r2SCAN+D4 predicts that Ga1 Pd2 Zr1 (#225) has a volume of 16.4 A^3/atom.
B3LYP predicts that cubic scandium fluoride has a static relative permittivity of 7.0.
mBJ gives spinel Er2CdS4 (using the r²SCAN-relaxed structure) (remark: 4f levels left out) a computed band-gap energy of 2.39 eV. Measurements on Er2CdS4 (Fd-3m) find a band gap of 1.8 eV (spinel).
r2SCAN+rVV10 predicts that cubic strontium titanate (#221) has an isotropic modulus of rigidity of 125 GPa, an orientation-averaged Young's modulus of 309 GPa, an orientation-averaged Poisson's ratio of 0.234, an elastic constant C11 of 364 GPa, an elastic constant C12 of 109 GPa and an elastic constant C13 of 109 GPa. Measurements on SrTiO3 (Pm-3m) find a shear modulus of 115 GPa, a Young's modulus of 267 GPa, a Poisson's ratio of 0.23, a C11 of 318 GPa (single crystal) and a C12 of 102 GPa (single crystal).
optB86b-vdW predicts that full-Heusler Rh2MnGe (remark: in its own antiferromagnetic order) has a total magnetic moment per atom of 0.00 μB per atom. As measured, it has a saturation moment per atom of 1.16 μB (L2_1 Heusler).
SCAN predicts that sodium manganese trifluoride (#62) has a volume of 12.4 A^3/atom. Experimentally, it has a volume of 12.76 Å³/atom (diffraction).
revTPSS gives type-II clathrate Na3Si17 an a-axis length of 14.696 Å. When it is measured, a = 14.717 Å (single crystal, X-ray diffraction from).
vdW-DF3-opt2 gives Pt5Se4 (P21/c) a volume of 18.9 A^3/atom. Measurements on it find a volume of 18.35 Å³/atom (diffraction).
optB88-vdW predicts that hexaindium heptasulfide (#11) has a computed minimum direct band gap of 0.21 eV. Measurements on it find a band gap of 0.93 eV (optical band-edge spectroscopy).
vdW-DF3-opt2 gives skutterudite CeFe4P12 a ΔHf of -0.73 eV atom⁻¹.
r2SCAN with its own U and V gives CuSO4·5H2O (#2) (after r2SCAN+rVV10 structural relaxation) a spin moment per Cu atom of 0.83 Bohr magnetons.
revPBE+D3 predicts that rock-salt VN (Fm-3m) has a total magnetic moment per atom of 0.00 μB per atom.